Computed values

When PtSi (Pnma) is measured, the formation enthalpy is -120 kJ/mol, or -0.62 eV/atom (298.15 K). Calculations on PtSi (space group P63/mmc) with PBEsol yield a formation energy of -0.6 eV per atom.
Calculations on Cd2BaP2 (space group P-3m1) (-2.4% equibiaxial strain in (0001)) with PBE yield an energy relative to the unstrained cell of 11.12 meV/atom and a mean in-plane stress, positive in tension of -2.937 GPa.
Calculations on Al2YLaO6 (space group I-42m) (-4.5% [001] uniaxial strain, lateral dimensions fixed) with PBE yield a calculated band gap of 3.9 eV.
Calculations on SiGe (space group R3m) (-2% equibiaxial strain in (11-20)) with PBEsol yield a lattice constant a of 3.872 Å, a lattice constant c of 37.62 Å, a density of 4.046 g/cm³, a mean distance to the nearest neighbour of 2.350 Å, a shortest distance from Ge to its first shell of neighbours of 2.359 Å and a longest distance from Ge to its first shell of neighbours of 2.422 Å.
With PBE, we obtain for Co3LuP2 (space group P6/mmm) a density of states within about 0.2 eV of the Fermi level of 0.628 states/eV per atom and a largest spin moment on one atom of 0.100 μB.
With MACE-MPA-0 (machine-learned potential), we obtain for CuGaW2O8 (space group P2) (remark: without LO-TO splitting) a highest zone-center phonon of 783 cm⁻¹.
Calculations on Bi3SbTe6 (space group R3m) (+1% biaxial strain in the (001) plane) with PBE+D3(BJ) yield a volume of 33 Å³ per atom.
Calculations on NiPtFe2 (space group Pmm2) with r2SCAN yield a density of states within about 0.2 eV of the Fermi level of 0.627 states/eV per atom, a mean Fermi velocity of 4.026 10⁵ m/s, a spin polarisation near the Fermi level of -54.62 % and a largest spin moment on one atom of 3.157 μB.
Calculations on SrP2Cr2O8 (space group P1) with PBE+U yield a largest spin moment on one atom of 3.750 μB.
When K2SeBr6 (Fm-3m) at ambient pressure is measured, the volume is 30.91 Å³/atom (diffraction). Calculations on K2SeBr6 (space group Fm-3m) (at 2 GPa) with PBE yield a volume of 30 Å³ per atom.
Calculations on VSeTe (space group P-6m2) (-1.2% equibiaxial strain in (0001)) with rev-vdW-DF2 yield a magnetic moment of 0.3 μB per atom.
Calculations on Mo2VWO8 (space group Pmmm) with PBE yield a density of states within about 0.4 eV of the Fermi level of 0.513 states/eV per atom and a spin polarisation near the Fermi level of -0.08 %.